First-principles data

LDA predicts that Li2GeSeTe (space group P21/m) (remark: doubtful: it includes the strain energy of another functional's geometry) has an E_f of -0.69 eV/atom.
PET-MAD-S 1.6 (machine-learned potential) predicts that Ba2In3Ge (space group R-3m) (remark: without LO-TO splitting) has a highest phonon wavenumber at q = 0 (without LO–TO splitting) of 147 cm⁻¹.
r2SCAN predicts that Ga₄PAsSb₂ (space group Amm2, No. 38) has a lattice parameter a of 4.134 angstrom, a b-axis lattice constant of 8.265 angstrom, a c of 11.71 angstrom, a density ρ of 5.217 g cm⁻³, a mean nearest-neighbour distance of 2.482 angstrom and an average nearest-neighbor distance around Ga (CN = 4) of 2.535 angstrom.
r2SCAN gives Ge₄Se₃S (space group Cm, No. 8) a harmonic average of the effective mass of holes over crystal directions of 1.837 m_0, a G_H of 7.04 GPa, a VRH Young's modulus of 18.24 GPa, a ν (Hill average) of 0.295 and a longitudinal sound velocity v_l (polycrystalline) of 2.442 km s⁻¹.
r2SCAN gives MnCo₃Ga₄ (space group P4/mmm, No. 123) (under uniaxial strain of +3% in the [001] direction) (remark: without LO-TO splitting) a highest phonon wavenumber at q = 0 (without LO–TO splitting) of 249 cm⁻¹.
HSE06 gives TiSn₂Se₆ (space group C2/m, No. 12) (keeping the ZrSn₂Se₆ lattice) (remark: doubtful) a theoretical min. direct gap of 0.747 eV.
HISS+SOC predicts that Be2Zn (space group Fd-3m) (remark: without LO-TO splitting) has a highest phonon wavenumber at q = 0 (without LO–TO splitting) of 770 cm⁻¹.
SevenNet-0 (machine-learned potential) predicts that beta-tungsten(VI) oxide (space group Pbcn, No. 60) (under 9 GPa pressure) has an average volume per atom of 12.5 Å³/atom. Measurements on WO3 (P21/c) at ambient pressure find a volume of 13.24 Å³/atom (diffraction).
optB88-vdW predicts that cobalt distannide (space group Fm3̄m, No. 225) ((001) in-plane biaxial strain of -1%) has an average volume per atom of 20.6 Å³/atom. Measurements on unstrained CoSn2 (I4/mcm) find a volume of 18.42 Å³/atom (diffraction).
r2SCAN gives Mg₂GaSn (space group I4/mmm, No. 139) an E_f of -0.09 eV/atom.
r2SCAN+SOC predicts that Mg₂La₂Au₂Si₃Ge (space group C2, No. 5) has an E_f of -0.69 eV/atom.
LDA gives LiNbRhGa (space group F4̄3m, No. 216) an E_f of -0.55 eV/atom.